Computed values

Cs2AgBiBr6 (Fm-3m) by DFT-r2SCAN → average volume per atom 36 Å3/atom
Ti7CN6 (R-3m), +2.4% strain along the [0001] axis, no transverse cell relaxation by DFT-PBE → calculated E_g 0.0 eV
ordered PdSi0.25Ge0.75 (I4mm) by MACE-MPA-0 (machine-learned potential) → frequency of the lowest Γ-point optical mode (negative values denote imaginary frequencies) 32.35 cm⁻¹
MoW2O9 (Cmmm), -4.5% biaxial strain parallel to (010), zero out-of-plane strain by DFT-PBEsol → calculated smallest direct gap 0.995 eV
BiSeBr (Pnma), lattice fixed to that of BiSeI by HSE06@PBE → calculated smallest direct gap 2.171 eV; vs measured: BiSeBr (Pnma): smallest direct gap 1.54 eV (film, room-temperature photoluminescence peak)
PbRh (P63/mmc), lattice fixed to that of RhSn by DFT-PBE (remark: without LO-TO splitting) → highest phonon wavenumber at q = 0 (without LO–TO splitting) 203 cm⁻¹
ordered Ga0.5Al0.5N (Cm) by DFT-PBE → average volume per atom 11 Å3/atom
Fe3MoGe4 (R3) by RPBE → electronic density of states near the Fermi level (within about 0.2 eV) 0.947 states/eV per atom, spin polarisation near the Fermi level -32.42 %, largest single-site spin moment (m_max) 1.587 μ_B
PtS2, 2D slab by HSEsol → VBM depth below vacuum 7.1 eV
ordered AgIn0.5Ga0.5Se2 (I-4), -2.4% biaxial strain parallel to (110) by DFT-PBEsol → cell length c 11.25 Å, density ρ 5.891 g/cm^3, mean nearest-neighbour (NN) spacing 2.481 Å, d_min(Ga–first shell) 2.416 Å, maximum distance from Ga to its first-shell neighbors 2.430 Å, ε_⊥ (normal to the (110) plane) 2.555 %
ScAuH2F2 (R3m), at 4.5 GPa by PBE+D3(BJ) → ΔV/V -9.836 %
Co2Fe3 (Fmmm) by DFT-PBEsol → a 2.784 Å, b-axis length 3.947 Å, cell length c 19.77 Å, density ρ 8.725 g/cm^3, mean nearest-neighbour (NN) spacing 2.407 Å, d_min(Fe–first shell) 2.406 Å